Simulation summary

Within HSE06 hybrid DFT, pyrochlore gadolinium stannate is found to have a computed VBM–CBM gap of 4.5 eV. When Gd2Sn2O7 (Fd-3m) is measured, the band gap is 4.9 eV (experimental value quoted from Pei et al.). C<sub>18</sub>H<sub>12</sub>FNO<sub>3</sub> (P-1) was studied in r2SCAN+rVV10, where its computed VBM–CBM gap equals 1.1 eV. Within HSE06 hybrid DFT, Eu<sub>2</sub>Tc<sub>2</sub>O<sub>7</sub> pyrochlore is found to have a computed VBM–CBM gap of 0.8 eV. C<sub>15</sub>H<sub>19</sub>NO<sub>4</sub> (P-1) was studied in HSE06 hybrid DFT, where its computed VBM–CBM gap equals 4.3 eV. Within HSE06 hybrid DFT, Bi2 Cl1 Ho1 O4 (P4/mmm) (remark: 4f levels left out) is found to have a computed VBM–CBM gap of 2.4 eV. BaAu2P4 (Fddd) was studied in HSE06 hybrid DFT, where its computed VBM–CBM gap equals 0.7 eV. intermetallic Ni<sub>5</sub>Pd<sub>3</sub> (P4/mmm) was studied in HSE06 hybrid DFT, where its computed VBM–CBM gap equals 0.0 eV. La<sub>2</sub>MgMoO<sub>6</sub> (lanthanum magnesium molybdenum oxide) (P2<sub>1</sub>/c) was studied in HSE06 hybrid DFT, where its computed VBM–CBM gap equals 1.9 eV.